At the r2SCAN+rVV10 level, WMo3S3Se5 [Pm] shows a calculated maximum bandgap in the neighbourhood of the Fermi energy of 0.899 eV and a calculated E_gap (HOMO-LUMO) of 0.899 eV.
When GeS0.25Se0.75 (alloy, Pnma) is measured, the band gap is 1.27 eV (nanostructure, diffuse reflectance). According to LDA, Ga_{Ge} (site 4 of 4) in Ge4SSe3 [P2_1] (1 of 16 replaced) has a calculated maximum bandgap in the neighbourhood of the Fermi energy of 0.593 eV and a calculated E_gap (HOMO-LUMO) of 0.000 eV.
At the r2SCAN level, V_{S}^× (site 3 of 3) in W3MoS6Se2 [P-6m2] (36-site supercell) shows a calculated maximum bandgap in the neighbourhood of the Fermi energy of 0.422 eV and a calculated E_gap (HOMO-LUMO) of 0.000 eV.
According to sX-LDA, Mn_{Fe} in langasite-type Sr3Fe3Si2SbO14 (1 of 6 replaced) (remark: not the ground state) has a calculated maximum bandgap in the neighbourhood of the Fermi energy of 3.331 eV, a calculated E_gap (HOMO-LUMO) of 3.331 eV, a cell spin magnetic moment of 29 μ_B and a maximum local spin moment of 4.497 μ_B.